DFT results

Compound & Space group & System & Method & Remark & Result & measured \\
\hline
I1 In1 & Cmcm, #63 & - & MACE-MPA-0 (machine-learned potential) & - & lowest zone-center optical phonon frequency (negative if imaginary) 21.36 cm^-1 & - \\
Ge1 O2 Pb1 & Cm, #8 & - & rev-vdW-DF2 & doubtful & directionally averaged hole effective mass (harmonic mean) 2.242 m₀ & - \\
As2 Ca1 V2 & P-3m1, #164 & -0.75% biaxial strain in the (0001) plane & PBE & - & mean density of states in a window of roughly ±0.2 eV centred on E_F 0.468 states/eV per atom; strain energy E_s 1.341 meV per atom; average in-plane normal stress (+ tensile, − compressive) -1.403 GPa & - \\
In1 Te1 & - & two-dimensional (2D) nanosheet, +1% biaxial strain in its plane & PBEsol & - & calculated energy gap 1.16 eV & - \\
Bi1 Sb5 Se2 Te7 & - & two-dimensional (2D) nanosheet & LDA & doubtful & conduction band minimum below the vacuum level 4.88 eV & - \\
Fe2PtMn9 & P4/mmm & - & LDA & - & calculated density 10.65 g/cm3; mean nearest-neighbor separation 2.404 Å; a 3.481 Å; length of lattice vector c 10.31 Å; ⟨d_NN⟩ (Mn site, 12-fold coordination) 2.452 Å & - \\
O6 Pb1 Sr2 Ti1 & I4/m, #87 & - & PBEsol & - & relative energy vs. the P4mm polymorph -45.27 meV per atom & - \\
CdSb-type ZnSb & - & +2% uniaxial strain along [100] & MACE-MPA-0+D3(BJ) (machine-learned potential) & - & lowest zone-center optical phonon frequency (negative if imaginary) 33.63 cm^-1 & - \\
TaNbN2 & Pmm2 & - & PBE & - & bulk modulus 326 GPa & - \\
As1 Na3 & P63/mmc, #194 & on the lattice of Na3Sb & PBE0 & - & calculated energy gap 0.96 eV & - \\
Co1 Ni4 Si10 & R-3m, #166 & -0.75% uniaxial strain along [0001] & PBE & - & average transverse strain 0.232 % & - \\
Pb2HfSnO6 & P4mm & - & r2SCAN & - & calculated direct band gap 3.099 eV & - \\
Mo1 N3 Ta1 W1 & P3m1, #156 & +1% biaxial strain in the (0001) plane & PBE & - & a 2.936 Å; length of lattice vector c 8.574 Å; calculated density 13.04 g/cm3; mean nearest-neighbor separation 2.202 Å; smallest first-neighbour distance of molybdenum 2.229 Å; first-shell Mo bond distance (max.) 2.234 Å & - \\
Fe3 Ga2 Mn3 & C2/m, #12 & +1.6% biaxial strain in the (010) plane & optB86b-vdW & - & magnetization M 1.23 μ_B/atom & - \\
Ba2 O6 Ta1 Ti1 & P4/mmm, #123 & - & PBEsol & - & volume per atom 13.1 Å³/atom & - \\
ordered In0.2Ga0.8Sb & I-4m2, #119 & - & PBE+D3 & - & volume per atom 31.0 Å³/atom & - \\
TaNBr & P3m1 & at 3 GPa & LDA & - & calculated energy gap 0.00 eV & - \\
O6 Sr2 Ti1 Zr1 & I4/m, #87 & +3% biaxial strain in the (110) plane, other dimensions held & PBE & doubtful & directionally averaged hole effective mass (harmonic mean) 1.933 m₀ & - \\
TaNb2Co3 & P4/mmm & no spin & r2SCAN & doubtful: it includes the strain energy of another functional's geometry & energy difference ΔE relative to the calculation started from ferromagnetic (FM) order 420.7 meV per Co atom & - \\
2H-Au & - & - & PBE+D3 & - & calculated energy gap 0.00 eV & Au (Fm-3m): band gap = 0 eV (a metal, no gap) \\
ordered Hf0.25Ti0.75O2 & P-4m2, #115 & on the lattice of HfZr3O8 & vdW-DF-cx & - & calculated energy gap 1.83 eV & - \\
Rh & Fd-3m, #227 & - & PET-OMat-S (machine-learned potential) & - & bulk modulus 214 GPa & Rh (fcc, Fm-3m): bulk modulus = 280.1 GPa \\
ordered Sn0.5Si0.5O2 & Cmmm, #65 & +1.5% shear strain between [010] and [100] & PBEsol & - & directionally averaged hole effective mass (harmonic mean) 1.371 m₀; strain energy E_s 0.430 meV per atom; shear stress 0.926 GPa & - \\
C2 Si1 Ta1 & P3m1, #156 & - & PET-OMAD-S (machine-learned potential) & - & lowest zone-center optical phonon frequency (negative if imaginary) 130.3 cm^-1 & - \\